compound, space group, case, theory, result, lab value
In2GaAl2Sb5, Cm, -3% biaxial strain in the (001) plane, r2SCAN meta-GGA, unit-cell edge length a 14.37 Å; lattice constant b 4.333 Å; lattice parameter c 11.01 Å; density 5.254 g/cm^3; mean NN distance 2.667 Å; minimum first-shell distance around Al 2.629 Å, -
orthorhombic MgCuP, "Pnma, No. 62", -, DFT (PBE), unit-cell edge length a 6.533 Å; lattice constant b 3.851 Å; lattice parameter c 7.146 Å; density 4.390 g/cm^3; mean NN distance 2.471 Å, "a = 6.532, b = 3.835, c = 7.17 Å (X-ray diffraction, on the paper's own axes)"
orthorhombic ordered Hf₀.₅Zr₀.₅WMo, "Imm2, No. 44", -, DFT (PBEsol), unit-cell edge length a 5.305 Å; lattice constant b 5.359 Å; lattice parameter c 7.538 Å; density 12.85 g/cm^3; mean NN distance 2.812 Å, -
orthorhombic ordered Hf₀.₂₅Zr₀.₂₅Ti₀.₅N, "Pmmm, No. 47", -, DFT (PBEsol), unit-cell edge length a 3.108 Å; lattice constant b 4.381 Å; lattice parameter c 6.221 Å; density 8.262 g/cm^3; mean NN distance 2.185 Å; minimum first-shell distance around Zr 2.190 Å, -
trigonal Li₂ThN₂, "P3̄, No. 147", pressurized to 6 GPa, r2SCAN meta-GGA, unit-cell edge length a 6.323 Å; lattice parameter c 5.390 Å; density 7.313 g/cm^3; mean NN distance 2.060 Å; minimum first-shell distance around N 1.966 Å; longest N–X distance (X = first-shell neighbor) 2.079 Å, "Li2ThN2 (P-3) at ambient pressure: a = 6.398, c = 5.547 Å, density = 6.98 g/cm³ (X-ray density)"
orthorhombic LaNiHgSi, "Cmmm, No. 65", under biaxial strain of +2% in the (001) plane, DFT (PBE), unit-cell edge length a 4.322 Å; lattice constant b 18.19 Å; lattice parameter c 4.325 Å; density 8.327 g/cm^3; mean NN distance 2.619 Å; minimum first-shell distance around Si 2.255 Å, -
Ca3FeCoO6, R-3c, -, PBE+U, unit-cell edge length a 9.308 Å; lattice parameter c 10.60 Å, -
orthorhombic TaW, "Cmmm, No. 65", -1.5% strain applied along the [010] axis, r2SCAN meta-GGA, unit-cell edge length a 3.242 Å; lattice constant b 4.546 Å; lattice parameter c 4.557 Å; density 18.04 g/cm^3; mean NN distance 2.792 Å; minimum first-shell distance around W 2.792 Å, -
trigonal ordered Ta₀.₃₇₅Nb₀.₆₂₅N, "P3m1, No. 156", -, r2SCAN meta-GGA, unit-cell edge length a 2.948 Å; lattice parameter c 23.05 Å; density 10.71 g/cm^3; mean NN distance 2.227 Å; minimum first-shell distance around N 2.222 Å; longest N–X distance (X = first-shell neighbor) 2.239 Å, -
hexagonal CeIr₅, "P6/mmm, No. 191", pressurized to 5 GPa, r2SCAN meta-GGA, unit-cell edge length a 5.224 Å; lattice parameter c 4.317 Å; density 17.92 g/cm^3; mean NN distance 2.686 Å; minimum first-shell distance around Ir 2.612 Å; longest Ir–X distance (X = first-shell neighbor) 2.633 Å, "CeIr5 (P6/mmm) at ambient pressure: a = 5.282, c = 4.328 Å (diffraction)"
quartz-type germanium oxide, -, -, DFT (PBE), unit-cell edge length a 5.090 Å; lattice parameter c 5.767 Å; density 4.028 g/cm^3; mean NN distance 1.767 Å; minimum first-shell distance around O 1.767 Å; longest O–X distance (X = first-shell neighbor) 1.772 Å, "a = 4.987, c = 5.652 Å (alpha-quartz type, 300 K, diffraction), density = 4.23 g/cm³ (hexagonal, 298 K)"
ScSr2VO6, P4/mmm, at 6 GPa, DFT (PBE), unit-cell edge length a 3.962 Å; lattice parameter c 7.816 Å; density 4.968 g/cm^3; mean NN distance 2.075 Å; minimum first-shell distance around Sr 2.740 Å; longest Sr–X distance (X = first-shell neighbor) 2.826 Å, -
trigonal HfZr₂O₆, "P3̄m1, No. 164", pressurized to 4 GPa, DFT (PBE), unit-cell edge length a 3.592 Å; lattice parameter c 8.802 Å; density 7.713 g/cm^3; mean NN distance 2.196 Å; minimum first-shell distance around Zr 2.201 Å; longest Zr–X distance (X = first-shell neighbor) 2.209 Å, -
monoclinic ordered Al₀.₅In₁.₅NAs, "Pm, No. 6", -1.5% strain applied along the [100] axis, DFT (PBEsol), unit-cell edge length a 5.093 Å; lattice constant b 3.663 Å; lattice parameter c 8.066 Å; density 6.063 g/cm^3; mean NN distance 2.183 Å; minimum first-shell distance around Al 1.877 Å, -
hexagonal Co₃AgCuIn, "P6̄m2, No. 187", pressurized to 2.5 GPa, DFT (PBEsol), unit-cell edge length a 4.251 Å; lattice parameter c 5.037 Å; density 9.752 g/cm^3; mean NN distance 2.474 Å; mean radius of the first coordination shell around the cobalt site 2.698 Å, -
rhombohedral MgFeO₃, "R3̄, No. 148", -, DFT (PBE), unit-cell edge length a 4.954 Å; lattice parameter c 13.71 Å; density 4.381 g/cm^3; mean NN distance 1.919 Å, -
tetragonal In₃P₂As, "I4̄m2, No. 119", -, DFT (PBEsol), unit-cell edge length a 4.210 Å; lattice parameter c 17.81 Å; density 5.063 g/cm^3; mean NN distance 2.566 Å, -
rhombohedral CdMnSe₂, "R3̄m, No. 166", -1.5% strain applied along the [0001] axis, DFT (PBE), unit-cell edge length a 3.960 Å; lattice parameter c 19.18 Å; density 6.220 g/cm^3; mean NN distance 2.757 Å; minimum first-shell distance around Se 2.723 Å; longest Se–X distance (X = first-shell neighbor) 2.860 Å, -
rhombohedral GeGa₂Te₄, "R3̄m, No. 166", -, rev-vdW-DF2, unit-cell edge length a 4.092 Å; lattice parameter c 39.38 Å; density 6.301 g/cm^3; mean NN distance 2.815 Å, -
monoclinic TaNbVN₃, "Pm, No. 6", under biaxial strain of +1.2% in the (100) plane, r2SCAN meta-GGA, unit-cell edge length a 4.957 Å; lattice constant b 2.928 Å; lattice parameter c 8.535 Å; density 9.833 g/cm^3; mean NN distance 2.167 Å; minimum first-shell distance around Nb 2.160 Å, -
BiSBr, -, sheet, DFT (PBEsol), unit-cell edge length a 4.081 Å; lattice constant b 5.514 Å; mean NN distance 2.823 Å; distance between the outermost atomic planes 6.472 Å; minimum first-shell distance around Bi 2.787 Å; longest Bi–X distance (X = first-shell neighbor) 2.893 Å, -
MoSeTe, P-3m1, -2.4% biaxial strain in the (0001) plane, PBE+D3(BJ), unit-cell edge length a 3.305 Å; lattice parameter c 13.37 Å; density 7.947 g/cm^3; mean NN distance 2.582 Å; minimum first-shell distance around Mo 2.524 Å; longest Mo–X distance (X = first-shell neighbor) 2.699 Å, -
hexagonal Hf₂FeNi₃, "P6₃/mmc, No. 194", -, DFT (PBE), unit-cell edge length a 4.852 Å; lattice parameter c 8.063 Å, -
Sm3Ni4Ge4, I-43m, -, DFT (PBE), unit-cell edge length a 7.364 Å, -